{"formula": "kesterite Cu2ZnGeS4", "sg": "I-4", "case": "Pt substituting for Zn, 1 in 5", "xc": "DFT-LDA", "remark": "doubtful: it includes the strain energy of another functional's geometry", "substitutional energy [eV]": 2.32}
{"formula": "Ca3IrAl3Si2", "sg": "P-62m, #189", "case": "(10-10) facet, slab thickness = 5.9 Å", "xc": "rVV10", "specific surface energy [J/m2]": 1.21}
{"formula": "spinel MgV2O4", "sg": "Fd-3m, #227", "xc": "optB88-vdW", "remark": "not the ground state", "density of states within about 0.4 eV of the Fermi energy [states/eV per atom]": 0.638, "spin polarization P close to the Fermi level [%]": 72.61, "highest spin moment of any atom [μ_B]": 1.698, "expt.": "ordered moment = 0.47 μB (for V, the component along c, at a low temperature, by neutron diffraction, on a single crystal)"}
{"formula": "ZrTa2Si2", "sg": "P4/mbm, #127", "xc": "HSE06 hybrid DFT", "density of states within about 0.2 eV of the Fermi energy [states/eV per atom]": 0.166}
{"formula": "BaRhBiO6", "sg": "P312, #149", "xc": "HSE06 hybrid DFT", "remark": "doubtful", "theoretical largest gap near EF [eV]": 1.191}
{"formula": "InTe", "sg": "I4/mcm, #140", "case": "Gd substituting for In (4-fold site), sublattice concentration 1/16", "xc": "DFT (PBEsol)", "substitutional energy [eV]": -2.10}
{"formula": "InMnTiS3", "sg": "Cmcm, #63", "xc": "PBEsol+DMFT", "remark": "not the ground state", "largest paramagnetic-state d-shell local moment at long times [μ_B]": 3.866, "maximum equal-time d-shell moment [μ_B]": 3.982}
{"formula": "ZrS2", "sg": "P63mc, #186", "case": "Hf substituting for Zr, sublattice concentration 1/8", "xc": "r2SCAN+D3(BJ)", "substitutional energy [eV]": -0.02}